First-principles data

At the HSE06 level, Ca<sub>2</sub>OsBiO<sub>6</sub> (R-3, no. 148) shows an atomic volume of 14 A^3/atom. At the PET-OMat-S (machine-learned potential) level, Zr<sub>2</sub>CoGe (P2<sub>1</sub>/m, no. 11) shows an atomic volume of 18 A^3/atom. According to TM, Mg<sub>4</sub>BC (P-3m1, no. 164) (P-3m1 order with 100% unlike pairs) has an atomic volume of 14 A^3/atom. According to PBEsol, Cu<sub>2</sub>HgSiO<sub>4</sub> (Pmn2<sub>1</sub>, no. 31) (-0.75% uniaxial strain along [010]) has an atomic volume of 12 A^3/atom. At the MACE-MPA-0 (machine-learned potential) level, In<sub>4</sub>GaN<sub>5</sub> (I4/m, no. 87) shows an atomic volume of 12 A^3/atom. According to r²SCAN, Ba<sub>2</sub>Bi<sub>2</sub>O<sub>7</sub> (C2/m, no. 12) (-3.6% biaxial strain in the (010) plane) has an atomic volume of 21 A^3/atom. At the PBEsol level, PbSn<sub>4</sub>Te<sub>5</sub> (R-3m, no. 166) shows an atomic volume of 32 A^3/atom. At the optB88-vdW level, NiAs-type NbS (-1.5% uniaxial strain along [11-20]) shows an atomic volume of 16 A^3/atom. Measurements on unstrained NbS (P63/mmc) find a volume of 15.42 Å³/atom (diffraction). According to PBEsol, ZnSn<sub>2</sub>O<sub>5</sub> (C2/c, no. 15) has an atomic volume of 14 A^3/atom. According to PET-OMAD-S (machine-learned potential), ZnSnGePAs (P1) (-2% biaxial strain in the (001) plane) has an atomic volume of 21 A^3/atom. At the r2SCAN+rVV10 level, TaFeB (Cmcm, no. 63) (at 8 GPa) shows an atomic volume of 11 A^3/atom. According to r2SCAN+SOC, CaAgZnSi<sub>2</sub> (F222, no. 22) (F222 order) has an atomic volume of 18 A^3/atom. At the r²SCAN level, Ga<sub>8</sub>NAs<sub>4</sub>Sb<sub>3</sub> (R3m, no. 160) shows an atomic volume of 24 A^3/atom. According to PET-OMat-S (machine-learned potential), Hf<sub>3</sub>B<sub>2</sub> (P4/mbm, no. 127) has an atomic volume of 15 A^3/atom. According to r²SCAN, NaCuS (P63/mmc) has an atomic volume of 18 A^3/atom. According to PET-OMat-S (machine-learned potential), Mg (I4/mmm, no. 139) has an atomic volume of 23 A^3/atom. In the lab, Mg (P63/mmc) shows a volume of 23.24 Å³/atom (diffraction).